Formula, Space group, System, experimental value, Functional, Remark, Calculated band gap Eg [eV]
cubic ZrPtSi(110) surface, #216, 10.7 Å thick, -, HSE06@PBE, "doubtful: the step to a band edge, which was taken from another method's bands, may not hold here", 0.33
monoclinic Cu2NI, #5, -, -, PBE+D4, -, 0.00
hexagonal BiTeI, #186, "free-standing 2D crystal, 1-layer slab", "BiTeI (trigonal layered ambient-pressure phase, P3m1): band gap 0.38 eV", PBEsol+D3, -, 1.56
rhombohedral GaAsP2Se6, #146, "free-standing 2D crystal, 4L", -, optB88-vdW, -, 0.62
CaSi, -, "(100)-oriented film, around 11 angstroms thick, outermost calcium swapped out for strontium", -, DFT-LDA, -, 0.00
ThCr2Si2-type BaPd2As2, #139, -, "band gap 0 eV (a metal, no gap)", r2SCAN meta-GGA, -, 0.00
trigonal GaAl3As4(11-20) surface, #164, 9.3 Å thick, "bulk Ga0.25Al0.75As (alloy, F-43m): band gap 2.0 eV (300 K, indirect, Schottky barrier photoresponse)", r2SCAN meta-GGA, -, 0.00
L10 NiFe, P4/mmm, "(110) surface, 7.0 Å film", -, DFT-LDA, -, 0.00